We ran LAK on LaNi4Ga (Cmmm) and found that its electronic density of states near the Fermi level (within about 0.2 eV) is 0.457 states/eV per atom.
When KIF6 (potassium hexafluoroiodate) (R-3) is calculated with PET-MAD-S 1.6 (machine-learned potential), the bulk modulus is 20 GPa.
We ran r2SCAN+D3(BJ) on TiSiC2 (R3m) ((0001)-plane biaxial strain: +2%) and found that its low-frequency dielectric constant is 18.2.
When NbAl (P21/m) is calculated with LDA, the atomic volume is 16.1 Å3/atom.
When Hf3Ni (P4/mmm) is calculated with MACE-MPA-0 (machine-learned potential) (remark: without LO-TO splitting), the highest-frequency Γ mode without LO–TO splitting is 116 1/cm.
When LaOBr (lanthanum oxybromide) (P4/nmm) (under 1.5 GPa) is calculated with r2SCAN (remark: without LO-TO splitting), the highest-frequency Γ mode without LO–TO splitting is 453 1/cm.
We ran DD-RSH-CAM on Na3Ag3Sb2 (R-3m) and found that its calculated smallest direct gap is 1.087 eV.
When rocksalt strontium oxide is calculated with N12 (remark: without LO-TO splitting), the highest-frequency Γ mode without LO–TO splitting is 201 1/cm. Experiment gives it a highest zone-centre phonon of 224.2 cm⁻¹ (TO mode).
We ran PET-OMat-S (machine-learned potential) on WMoC2 (P-6) and found that its atomic volume is 11.2 Å3/atom.
We ran PBEsol on MgTiAuCu (F-43m) and found that its Debye temperature ΘD from the average sound velocity is 310.3 K.
When GeSi2 (Imma) (+1% uniaxial strain along [010], other dimensions held) is calculated with PBEsol, the calculated bandgap energy is 0.34 eV.
We ran rev-vdW-DF2 on LaZnSi (Imma) and found that its electronic density of states near the Fermi level (within about 0.2 eV) is 0.520 states/eV per atom.
We ran rVV10 on Mo2O2I7Br (P1) and found that its E_f is -0.98 eV/atom.
We ran rSCAN on Sc2InGaN4 (P3m1) (under uniaxial strain of -0.8% in the [0001] direction) and found that its calculated smallest direct gap is 1.752 eV.
We ran vdW-DF-C09 on Li2O (lithium oxide) (P42/mnm) (under uniaxial strain of +1.5% in the [100] direction) and found that its calculated bandgap energy is 3.33 eV. When unstrained Li2O (Fm-3m) is measured, the band gap is 8.0 eV.
We ran PBEsol on NbPd6Ga (P4/mmm) (remark: without LO-TO splitting) and found that its highest-frequency Γ mode without LO–TO splitting is 227 1/cm.
We ran PBEsol on HfCrPt4 (Pmmm) (remark: not the ground state) and found that its calculated bandgap energy is 0.00 eV.
When Ag3In2Ge (P6/mmm) is calculated with MACE-MPA-0 (machine-learned potential), the softest optical mode frequency at q = 0 (negative if unstable) is -42.01 1/cm.
We ran HSE06 on MgCu2VTe4 (I-42m) and found that its electronic density of states near the Fermi level (within about 0.2 eV) is 0.290 states/eV per atom, its spin polarisation in the vicinity of the Fermi level is 62.32 % and its maximum atom-resolved spin moment is 2.049 μ_B.
We ran r2SCAN on Ba2ZrNbO6 (Fm-3m) and found that its a-axis length is 8.303 Å, its ρ_calc is 6.438 g/cc, its avg. NN distance rNN is 2.224 Å, its minimum first-shell coordination distance d_min of Zr is 2.116 Å and its largest Zr–ligand distance in the first coordination shell is 2.116 Å.
When Ga2AlP2As (Cm) (+0.8% uniaxial strain along [100]) is calculated with DD-PBE0, the calculated bandgap energy is 1.95 eV.
We ran rSCAN on zinc-blende AlP (F-43m) (-1% uniaxial strain along [110]) and found that its calculated bandgap energy is 1.83 eV. When unstrained AlP (zincblende, F-43m) is measured, the band gap is 2.45 eV (298 K, indirect).
We ran Stillinger-Weber (force field) on Cd5S3Te2 (I-4m2) (uniaxially strained by -2.25% along [001], zero transverse strain) (remark: without LO-TO splitting) and found that its highest-frequency Γ mode without LO–TO splitting is 382 1/cm.
We ran PBEsol+SOC on BeTe (beryllium telluride) (P42/mnm) and found that its calculated bandgap energy is 1.62 eV. When BeTe (zinc blende, F-43m) is measured, the band gap is 2.8 eV (300 K, indirect, optical reflection).
When YLu2TaO7 (Cmcm) is calculated with r2SCAN, the a-axis length is 7.335 Å, the b-axis length is 10.34 Å, the c lattice constant is 7.399 Å, the ρ_calc is 8.659 g/cc, the avg. NN distance rNN is 2.072 Å and the mean interatomic distance between yttrium and its 8 nearest neighbouring atoms is 2.455 Å.
When SiF4 (silicon tetrafluoride) (I-43m) is calculated with HSE06+D3, the calculated bandgap energy is 10.25 eV.
We ran HSE06 on Hf4CN3 (P-3m1) and found that its electronic density of states near the Fermi level (within about 0.2 eV) is 0.186 states/eV per atom.
We ran r2SCAN on InAlPAs (Pmm2) and found that its atomic volume is 24.2 Å3/atom.
We ran PET-MAD-S 1.6 (machine-learned potential) on Sr6Ca2N4Se (R3m) (+0.8% biaxial strain in the (0001) plane) and found that its softest optical mode frequency at q = 0 (negative if unstable) is 55.67 1/cm.
When Sc3AgGa2 (P4/mmm) is calculated with PBEsol, the atomic volume is 18.6 Å3/atom.
When GdCuMnGe2 (I-4m2) is calculated with MVS, the calculated bandgap energy is 0.00 eV.
When BaNiZnAl2 (I4mm) is calculated with PBEsol, the elastic tensor component C33 is 67.11 GPa, the elastic tensor component C44 is 38.09 GPa, the Poisson's ratio from the Hill-averaged bulk and shear moduli is 0.338, the longitudinal wave speed cL in a polycrystal is 4.019 km/s, the polycrystalline transverse sound velocity is 1.989 km/s and the Debye temperature ΘD from the average sound velocity is 244.0 K.